First-principles data

gallium(II) sulfide (GaS) (P6̄m2, No. 187)
functional: r²SCAN+rVV10
root mean square atomic displacement (Ga, ∥ c, 298 K): 0.110 Å
root mean square atomic displacement (Ga, ⊥ c, 298 K): 0.100 Å
root mean square atomic displacement (S, ∥ c, 298 K): 0.118 Å
root mean square atomic displacement (S, ⊥ c, 298 K): 0.094 Å

Mg₂NiO₃ (P3̄m1, No. 164)
functional: r²SCAN+U
one-dimensional rms displacement of Mg atoms at 0 K: 0.047 Å
one-dimensional rms displacement of Ni atoms at 0 K: 0.037 Å
one-dimensional rms displacement of O atoms at 0 K: 0.051 Å

Ca2TaWN5 (Cmc21)
functional: r2SCAN meta-GGA
remark: signs depend on the cell's orientation
electrooptic constant r33: -3.53 pm/V
electrooptic constant r51: 3.30 pm/V
electrooptic constant r23: -2.92 pm/V
electrooptic constant r42: 1.16 pm/V
electrooptic constant r13: -0.57 pm/V

Ba2ZrTaS6 (P21/c), electrons
functional: r²SCAN + SOC
remark: The undoped crystal's own electrons and holes change the coefficient by 10 μV/K or more up to 10²¹ per cm³ at 300 K, up to 10²¹ at 600 K and up to 10²¹ at 900 K, and the second set's often at heavier doping and lower temperature too. Those values hang on the overlap, and on giving electrons and holes the same relaxation time. r2SCAN can close a real gap. HSE06 gives these bands no gap
thermopower at 300 K for a doping level of 1e+18 cm⁻³: -10 μV K⁻¹
thermopower at 300 K for a doping level of 1e+19 cm⁻³: -10 μV K⁻¹
thermopower at 300 K for a doping level of 1e+20 cm⁻³: -10 μV K⁻¹
thermopower at 300 K for a doping level of 1e+21 cm⁻³: -8 μV K⁻¹

Cs₂AgNbSe₄ (Fddd, No. 70)
functional: r²SCAN+rVV10
volume: 34.5 Å³/atom
experimental value: volume = 34.89 Å³/atom (diffraction)

AgIn3Se5 (P1)
functional: r²SCAN+rVV10 and r²SCAN
remark: signs depend on the cell's orientation
piezoelectric strain tensor component d11: 3.6 pC/N
piezoelectric strain tensor component d12: 0.9 pC/N
piezoelectric strain tensor component d13: -4.3 pC/N
piezoelectric strain tensor component d14: -8.0 pC/N
piezoelectric strain tensor component d15: 1.8 pC/N
piezoelectric strain tensor component d16: 0.5 pC/N

K₂SrCeSe₄ (P2/m, No. 10), at 600 K
functional: r²SCAN+rVV10
third-order force as a percentage of the second-order force for classical thermal displacements: 30
Γ_4ph as a percentage of Γ_total for heat-carrying phonons: 20
percentage contribution of tunneling to thermal conductivity: 13

NaErSe₂ (R3̄m, No. 166)
functional: r2SCAN meta-GGA
vibrational free energy at 50 K: 23 meV/atom
vibrational free energy at 100 K: 18 meV/atom
vibrational free energy at 200 K: -5 meV/atom
vibrational free energy at 298 K: -40 meV/atom
vibrational free energy at 600 K: -190 meV/atom
vibrational free energy at 1000 K: -450 meV/atom

strontium metaborate (SrB₂O₄) (P2₁/c, No. 14)
functional: r2SCAN meta-GGA
one-dimensional rms displacement of Sr atoms at 298 K: 0.078 Å
one-dimensional rms displacement of B atoms at 298 K: 0.066 Å
one-dimensional rms displacement of O atoms at 298 K: 0.071 Å

CaBi₂ (Cmcm, No. 63)
functional: r²SCAN+rVV10
axial strain εa (%) at a volume strain of 1%: 0.31
axial strain εb (%) at a volume strain of 1%: 0.50
per cent change in c-axis length for a unit-cell volume change of 1 per cent: 0.19

BaAl₂GeS₆ (P1, No. 1), at 600 K
functional: r2SCAN meta-GGA
third-order force as a percentage of the second-order force for classical thermal displacements: 23
Γ_4ph as a percentage of Γ_total for heat-carrying phonons: 25
percentage contribution of tunneling to thermal conductivity: 36

Dy₃NiAlS₇ (P6₃, No. 173), at 300 K
functional: r2SCAN meta-GGA
κL along a: 1.4 W/m-K
b-direction phonon thermal conductivity kph: 1.4 W/m-K
lattice part of the thermal conductivity along c: 2.5 W/m-K

bismuth sulfide (Bi₂S₃) (C2/m, No. 12), electrons
functional: HSE06 + SOC
thermopower at 600 K for a doping level of 1e+18 cm⁻³: -430 μV K⁻¹
thermopower at 600 K for a doping level of 1e+19 cm⁻³: -245 μV K⁻¹
thermopower at 600 K for a doping level of 1e+20 cm⁻³: -97 μV K⁻¹

Ag3NbTe2Se2 (Cmm2)
functional: r²SCAN+rVV10 and r²SCAN
longitudinal piezoelectric e constant maximised over direction: 0.12 C m⁻²
max. longitudinal piezo coefficient d: 6.5 pC/N
largest shear piezoelectric modulus d: 14.3 pC/N
magnitude of the hydrostatic piezoelectric coefficient dh: 1.3 pC/N
highest longitudinal piezoelectric coefficient g: 105 mV m/N
maximum piezoelectric coupling k² for the thickness mode: 0.6 %

monoclinic zinc diphosphide
functional: r2SCAN meta-GGA
most intense Raman peak: 434 cm-1
area fraction of the most intense Raman line in per cent: 35
Raman scattering efficiency of the most intense mode: 2000 ×10⁻⁹ per cm per sr
spectrally integrated Raman efficiency (all bands): 5700 ×10⁻⁹ per cm per sr
mean ε∞: 9.06

LiPdIn₂ (Fm3̄m, No. 225)
functional: r2SCAN meta-GGA
maximum phonon wavenumber: 331 cm-1
average phonon frequency ⟨ω⟩: 154 cm-1
Debye temperature from the mean phonon frequency: 295 K
largest phonon band gap: 159 cm-1
vibrational energy at 0 K: 28.6 meV/atom
specific heat at constant volume at 298 K: 0.273 J/g·K

RbDy2CuSe4 (Cmcm)
functional: r²SCAN+rVV10
average on-site force constant of Rb: 46 N/m
average on-site force constant of Dy: 114 N/m
average on-site force constant of Cu: 62 N/m
average on-site force constant of Se: 106 N/m

Ba4B2ON4 (Cmce), holes
functional: r²SCAN + SOC
thermopower at 600 K for a doping level of 1e+18 cm⁻³: 720 μV K⁻¹
thermopower at 600 K for a doping level of 1e+19 cm⁻³: 522 μV K⁻¹
thermopower at 600 K for a doping level of 1e+20 cm⁻³: 324 μV K⁻¹
thermopower at 600 K for a doping level of 1e+21 cm⁻³: 131 μV K⁻¹

B2 potassium iodide
functional: r²SCAN and r²SCAN+rVV10
low-frequency dielectric constant: 7.5
experimental value: KI (phase not stated): static permittivity = 5.1 (temperature doubtful, printed as about 20 K)

Cd₃BeS₄ (I4̄2m, No. 121)
functional: r2SCAN meta-GGA
low-frequency dielectric constant: 9.1

SrYAuSe₃ (P2₁/m, No. 11), electrons
functional: r²SCAN + SOC
remark: The undoped crystal's own electrons and holes change the coefficient by 10 μV/K or more up to 10¹⁸ per cm³ at 600 K and up to 10¹⁹ at 900 K, and the second set's often at heavier doping and lower temperature too. Those values hang on the gap, and on giving electrons and holes the same relaxation time. r2SCAN usually makes a gap too narrow. HSE06 gives these bands a gap of 0.91 eV
largest ratio of power factor to scattering time at 300 K: 4.4 ×10¹⁰ W/(m K² s)
largest ratio of power factor to scattering time at 600 K: 11 ×10¹⁰ W/(m K² s)
largest ratio of power factor to scattering time at 900 K: 16 ×10¹⁰ W/(m K² s)

Y₃MnAlS₇ (P6₃, No. 173)
functional: r2SCAN meta-GGA
E_form: -1.95 eV per atom

Ca₂MoN₃ (P1̄, No. 2)
functional: r2SCAN meta-GGA
average on-site force constant of Ca: 105 N/m
average on-site force constant of Mo: 644 N/m
average on-site force constant of N: 220 N/m

BaAgPdF6 (P1)
functional: r²SCAN and HSE06
frequency of the highest polar LO mode: 573 cm-1